Calculated properties

DFT (PBEsol) predicts that antiperovskite AsMg3N (pressure: 10 GPa) has a V/N of 14 Å³ per atom.

DFT (r2SCAN) gives HfIrRuY in No. 139 a V/N of 18 Å³ per atom.

hybrid DFT (HSE06) predicts that Mo4NbSi in No. 38 has a V/N of 15 Å³ per atom.

DFT (PBEsol) gives Hf4PdZn in No. 65 a V/N of 19 Å³ per atom.

DFT-LDA gives Si in Ia-3 (at 1.5 GPa) a V/N of 18 Å³ per atom. In experiments on Si (Ia-3) at ambient pressure, the volume is 18.26 Å³/atom (diffraction).

DFT (PBEsol) predicts that Mg3S7Zn4 in No. 160 has a V/N of 21 Å³ per atom.

DFT (r2SCAN) gives BrH4IRb6 in No. 12 a V/N of 33 Å³ per atom.

DFT (PBEsol) gives Hf2TiRuN4 in P2/m a V/N of 10 Å³ per atom.